First-principles data

Within PBE+D3(BJ), Mg7SSe6 (Imm2, #44) is found to have a directionally averaged hole effective mass (harmonic mean) of 0.826 m_e.

TaSbS5 (Cmcm, #63) was studied in PBEsol, where its theoretical density equals 3.209 g/cm³, its mean NN distance equals 2.354 Å, its unit-cell parameter a equals 8.880 Å, its unit-cell edge length b equals 11.40 Å, its lattice parameter c equals 9.463 Å and its mean distance between the sulfur site and the 2 closest atoms equals 2.433 Å.

Within PBE, Sn2InLiAs4 (I-4, #82) (at 3 GPa) is found to have a unit-cell parameter a of 5.970 Å, a lattice parameter c of 11.83 Å, a theoretical density of 5.191 g/cm³, a mean NN distance of 2.506 Å and a mean distance between the indium site and the 4 closest atoms of 2.645 Å.

Within r2SCAN, a free-standing 2D crystal of antimony triiodide (+1.6% biaxial strain in its plane) is found to have an E_vac − E_VBM of 6.5 eV.

A free-standing 2D crystal of lead sulfide was studied in PET-OMat-S (machine-learned potential), where its lowest zone-centre optic mode frequency (negative when imaginary) equals 22.23 cm⁻¹.

InGa2Al3P6 (Cm) was studied in PBEsol, where its ΔE_f equals -0.4 eV per atom.

Within PBEsol, ordered In0.5Ga0.5P (P3m1, #156) (remark: without LO-TO splitting) is found to have an ω_max(Γ) of 353 cm⁻¹. When In0.5Ga0.5P (alloy, F-43m) is measured, the highest zone-centre phonon is 372 cm⁻¹ (infrared transmission).

Within CHGNet 0.3.0+D3(BJ) (machine-learned potential), rhombohedral barium titanate (R3m, #160) is found to have a lowest zone-centre optic mode frequency (negative when imaginary) of 137.6 cm⁻¹.